According to HSE06+D3(BJ), Pt-site Ga in PtSe6SnZr (P3m1, No. 156) (1 in every 4 substituted) has a computed max. energy gap near E_F of 0.202 eV and a computed energy separation between the highest filled and lowest empty states of 0.000 eV.
According to r²SCAN, Al substituting for Ga in KGaSb4 (Pnma) (1 in 8) has an a of 10.54 Å, a length of lattice vector b of 4.242 Å, a c-axis lattice parameter of 17.98 Å, an average of the 4 shortest interatomic distances from the doping site of 2.692 Å and an atomic volume change ΔΩ/Ω_0 of 0.123 %.
According to vdW-DF3-opt2, AlBBi2Ga4N4 (Cm, No. 8) (remark: doubtful: it includes the strain energy of another functional's geometry) has an enthalpy of formation of -0.05 eV/atom.
At the r²SCAN level, Cd2S2Se3Zn3 (Imm2, No. 44) shows a computed energy band gap of 1.48 eV.
According to PBEsol+D3, Mg-site In in CuLaMgP2 (P3m1, No. 156) (1 in every 6 substituted) (remark: doubtful: it includes the strain energy of another functional's geometry) has a ΔE_sub of 1.48 eV.
According to r²SCAN+D3(BJ), Se-site Sb (site 2 of 3) in monoclinic As2Se3 (1 in every 24 substituted) has a ΔE_sub of 1.20 eV.
At the r²SCAN level, the As2In3P (100) surface (Imm2, No. 44) (8.5-Å-thick slab) shows a surface energy of 0.60 J/m^2.
At the r²SCAN level, the AuNbRu (100) surface (Cmcm, No. 63) (6.1-Å-thick slab) shows a vacuum work function of 4.24 eV.
According to DSH, Sc-site Sr in AlO3Sc perovskite (Pnma, No. 62) (1 in every 8 substituted) (remark: doubtful: the k-mesh, or the interpolation on it, may be too coarse) has a computed max. energy gap near E_F of 6.523 eV and a computed energy separation between the highest filled and lowest empty states of 0.990 eV.
According to rev-vdW-DF2, Hf3TaNb2C6 (C2/m) has a density of states N(E) averaged over approximately E_F ± 0.4 eV of 0.298 states/eV per atom.
At the r²SCAN level, Ge2NbSi2Ti (C2, No. 5) shows a shortest nearest-neighbor distance of 2.552 Å.
According to N12, a neutral La vacancy in MgLaPd2 (R-3m) (64-atom cell) has a density of states N(E) averaged over approximately E_F ± 0.4 eV of 0.533 states/eV per atom.
According to MACE-MPA-0 (machine-learned potential), Co-site Pd in full-Heusler Co2MnSi (1 in every 16 substituted) has a ΔE_sub of 0.77 eV.
At the r²SCAN level, a neutral Ca vacancy in CaYZn4 (Immm) (24-atom cell, from the pure elements) shows a formation energy of 2.71 eV.
At the TASK level, the Au2GaZr (110) surface (Fm-3m, No. 225) (11.6-Å-thick slab) shows a vacuum work function of 4.18 eV.
According to GGA-PBEsol, Cu-site Zn (site 1 of 2) in Cu3Ni4Pd (P2/c, No. 13) (1 in every 12 substituted) has a ΔE_sub of -0.66 eV.
According to LDA, the AlCu2 (10-10) surface (P-3m1, No. 164) (10.7-Å-thick slab) has a density of states N(E) averaged over approximately E_F ± 0.2 eV of 0.334 states/eV per atom.
According to GGA-PBEsol, the neutral C interstitial in Ag3Au2Y3 (P31m, No. 157) (24-atom cell, chemical potentials of the pure elements) has a formation energy of 1.73 eV.
At the WC level, the GaGe2Na5 (100) surface (P21/m, No. 11) (11.1-Å-thick slab) shows a computed energy band gap of 0.00 eV.
According to MS-PBEl, Pd-site In (site 3 of 3) in As3GaLa2Pd4 (C222, No. 21) (1 in every 12 substituted) has a density of states N(E) averaged over approximately E_F ± 0.4 eV of 0.412 states/eV per atom.
According to PET-OMat-S (machine-learned potential), the NiPt5 (10-10) surface (P-62m, No. 189) (16.3-Å-thick slab) has a surface energy of 1.85 J/m^2.
At the r²SCAN level, LuO6ScY2 (P-6m2, No. 187) shows an average electron effective mass of 0.93 m_0.
According to r²SCAN, In2Mg5Rh (Amm2, No. 38) has a mean interatomic distance between magnesium and its 12 nearest neighbouring atoms of 3.015 Å.
At the DD-r²SCANH level, Sc-site Cd in NbO4Sc (C2/m, No. 12) (1 in every 6 substituted) shows a computed max. energy gap near E_F of 3.306 eV, a computed energy separation between the highest filled and lowest empty states of 2.516 eV, a net spin magnetization integrated over the cell of 1 μ_B and a maximum atom-resolved spin moment of 0.782 μ_B. When NbO4Sc (P2/c) is measured, the optical gap is 4.8 eV (from a fit with excitons, not a Tauc plot, at room temperature, by diffuse reflectance, on a powder).